First-principles data

Cu2Ti5O12 [P21/c, monoclinic] by r2SCAN+U+rVV10 => computed bandgap energy 1.81 eV
MnVO4 [I41md] by r2SCAN+U => computed bandgap energy 0.14 eV
In2SeS2 [Fddd] by HSE => computed bandgap energy 1.13 eV
PtAs2 [Pbca] by HSE => computed bandgap energy 0.46 eV [measured: PtAs2 (Pa-3): band gap = 0.5 eV]
AgCd2GaSe2S2 [Cm] by HSE => computed bandgap energy 0.98 eV
Sr5LaAlHf3Ge2O18 [Cm, monoclinic] by HSE => computed bandgap energy 6.41 eV
PtGeSbS4Cl3 [P-1, triclinic] by HSE => computed bandgap energy 2.12 eV
Zr24Sn7RuO64 [Cm, monoclinic] by r²SCAN => computed bandgap energy 1.93 eV
SrCa3Sn6Ge2P8 [R-3m, rhombohedral] by HSE => computed bandgap energy 0.00 eV
MgSc2Se4 [Cmcm] by HSE => computed bandgap energy 1.26 eV [measured: MgSc2Se4 (Fd-3m): band gap = 2.3 eV (powder, optical absorption)]
Ca17CuMo5ReO36 [P1, triclinic] by HSE => computed bandgap energy 1.75 eV
Be2GeSiN4 [Pc, monoclinic] by HSE => computed bandgap energy 6.07 eV
Ba3SiO4(O2) [C2/c, monoclinic] by HSE => computed bandgap energy 5.55 eV
Na2GaIO6 [P21/c] by HSE => computed bandgap energy 2.87 eV
NaGdMg2(BF4)8 [C2/m, monoclinic] by r2SCAN+rVV10 => computed bandgap energy 4.86 eV
CrSnF7 [C2221, orthorhombic] by HSE => computed bandgap energy 5.44 eV
CsK2BiO3 [P213, cubic] by HSE => computed bandgap energy 4.56 eV
Na7O2(PO4) [P21] by HSE => computed bandgap energy 3.67 eV
Ta2Sn [P4/nmm, tetragonal] by r2SCAN+rVV10 => computed bandgap energy 0.00 eV
RbLa3Hf4Sb2Te2O24 [P1, triclinic] by r²SCAN => computed bandgap energy 3.82 eV
RaHfTe3 [Pnma, orthorhombic] by HSE => computed bandgap energy 0.53 eV
YBiAl2O6 [Pmc21] by HSE => computed bandgap energy 4.54 eV
Sr4TiN4 [P-43m, cubic] by HSEsol => computed bandgap energy 2.21 eV
ZnGaAlTiN4 [Pc, monoclinic] by HSE => computed bandgap energy 4.29 eV
Cs3WAsSe3 [Pnma, orthorhombic] by HSE => computed bandgap energy 2.15 eV
NH4Cd2F5 [Pmmn, orthorhombic] by HSE => computed bandgap energy 5.77 eV
indium monosulfide [P63/mmc, hexagonal] by HSE => computed bandgap energy 1.69 eV [measured: InS (orthorhombic, Pnnm): band gap = 2.11 eV (single crystal, 10 K, optical absorption)]
germanium dioxide [Pbca, orthorhombic] by G0W0 with spin-orbit coupling => computed bandgap energy 4.94 eV [measured: GeO2 (rutile, P42/mnm): band gap = 4.68 eV (10 K, optical absorption)]
Rb3Al2H3F6 [P63/m, hexagonal] by HSE => computed bandgap energy 5.11 eV
tellurium dioxide [P41212, tetragonal] by HSE => computed bandgap energy 3.53 eV [measured: TeO2 (amorphous): optical gap = 3.44 eV]
NaTaW3O12 [C2/c, monoclinic] by HSE => computed bandgap energy 4.61 eV
Ba2GeS4 [Pnma, orthorhombic] by HSE => computed bandgap energy 3.39 eV